C24H16 (P21): theory against experiment

Volume: experiment: 9.31 Å³/atom (293 K, diffraction) | calculated: rVV10 9.088 Å³/atom